DFT results

| compound | symmetry | theory | bulk modulus [GPa] | experiment |
|---|---|---|---|---|
| tetragonal Re₂WNi₁₂ | I4/m, No. 87 | MACE-MPA-0 (machine-learned potential) | 246 | - |
| monoclinic Y₇CoIrTe₂ | Cm, No. 8 | MACE-MPA-0 (machine-learned potential) | 65 | - |
| monoclinic MgCu₂SiS₂TeSe | Cm, No. 8 | PBEsol | 69 | - |
| tetragonal HfUN₂ | P4/mmm, No. 123 | PBEsol | 267 | - |
| rhombohedral Al₂B₃P₄As | R3m, No. 160 | MACE-MPA-0 (machine-learned potential) | 102 | - |
| tetragonal CsRbPdH₄ | P4̄n2, No. 118 | PBEsol | 14 | - |
| orthorhombic Ca₂SiTe₂Se₂ | Cmmm, No. 65 | r²SCAN | 35 | - |
| rhombohedral MgNi₄Ga₃ | R3̄m, No. 166 | SevenNet-l3i5 (machine-learned potential) | 137 | - |
| trigonal Sb₄Te₃SeBr₄ | P3m1, No. 156 | LDA | 30 | - |
| orthorhombic VMo₂ | Cmcm, No. 63 | PBEsol | 255 | - |
| cubic Nb₃S | Pm3̄n, No. 223 | r²SCAN | 172 | - |
| BaAg2Ga3 | P6/mmm | PBEsol | 66 | - |
| tetragonal Li₂ZnCdAs₂ | P4̄m2, No. 115 | PET-MAD-S 1.6 (machine-learned potential) | 55 | - |
| BaIrP | Cmce | PET-MAD-S 1.6 (machine-learned potential) | 92 | - |
| Pt2Ni5 | I4/mmm | PBEsol | 240 | - |
| orthorhombic VNiPtSi₃ | I2₁2₁2₁, No. 24 | PET-OMat-S (machine-learned potential) | 157 | - |
| tetragonal Pt₄In | I4/m, No. 87 | PBEsol | 233 | - |
| orthorhombic TiRuIr₂O₈ | Imm2, No. 44 | PBEsol | 277 | - |
| Ni4Au2Cu2Ag | Cm | EAM (force field) | 118 | - |
| triclinic Cu₃AgBi₂O₈ | P1̄, No. 2 | SevenNet-0 (machine-learned potential) | 124 | - |
| SrIr2Si2 | P4/nmm | MACE-MPA-0 (machine-learned potential) | 111 | - |
| BSi2P | I-42d | PET-OMat-S+D3(BJ) (machine-learned potential) | 123 | - |
| α-silver gallium oxide | R3̄m, No. 166 | r²SCAN | 160 | bulk modulus 172 GPa (delafossite, powder, high-pressure X-ray diffraction) |
| V3Mn2Al2 | R-3m | PET-OMat-S (machine-learned potential) | 159 | - |
| Fr2Se | Fm-3m | PBEsol | 14 | - |
| orthorhombic Ag₂SiSTe₂ | Cmc2₁, No. 36 | PET-OMAD-S (machine-learned potential) | 46 | - |
| monoclinic MgZrTiO₅ | C2/m, No. 12 | rigid-ion Morse (force field) | 161 | - |
| trigonal CdHgSSe | P3m1, No. 156 | PBEsol | 55 | - |
| trigonal Mn₂Rh₃Ge | P3̄m1, No. 164 | r²SCAN | 196 | - |
| monoclinic Zn₂CdHgTeSe₃ | Cm, No. 8 | Stillinger-Weber (force field) | 60 | - |
| cubic BaRa₃F₈ | Pm3̄m, No. 221 | PET-MAD-S 1.6 (machine-learned potential) | 54 | - |
| monoclinic MgHgPb₂S₂Se₂ | P2/m, No. 10 | PBEsol | 61 | - |